DFT results

MVS gives CsTlO2 in R-3m a computed band gap E_g of 1.96 eV.
HISS predicts that a (001)-oriented AuSrP surface in P2₁3, No. 198 (6.5 Å thin film) has a computed band gap E_g of 0.52 eV.
When bulk PbHfO3 (perovskite, Pbam) is measured, the band gap is 3.4 eV (optical measurement). HSE06 gives the (110) surface of PbHfO3 in C2/m (3.7 Å film) a computed band gap E_g of 4.52 eV.
HSE06 gives a (101̄0)-oriented In₂PSb surface in P3̄m1, No. 164 (3.4 Å thin film) a computed band gap E_g of 0.00 eV.
HSE06 gives La2AgSn2 in P4/mbm a computed band gap E_g of 0.00 eV.
HSE06 predicts that ZnSc₆Te₂ in P6̄2m, No. 189 has a computed band gap E_g of 0.00 eV.
PBEsol gives a (110)-oriented AuZr₃C surface in Cmcm, No. 63 (12.9 Å thin film) a computed band gap E_g of 0.00 eV.
HSE06 gives MnSrBa₂O₆ in Fm3̄m, No. 225 a computed band gap E_g of 0.00 eV.
HSE06 gives a (001)-oriented VEuO₄ surface in I4₁/a, No. 88 (11.3 Å thin film) a computed band gap E_g of 2.80 eV.
r2SCAN gives VGeSb in P4/nmm a computed band gap E_g of 0.00 eV.
HSE06 predicts that GaCd₂CuSe₄ in Fmm2, No. 42 has a computed band gap E_g of 1.34 eV.
PBEsol gives a (101̄0)-oriented Sn₂FeY₆ surface in P6̄2m, No. 189 (7.0 Å thin film) a computed band gap E_g of 0.00 eV.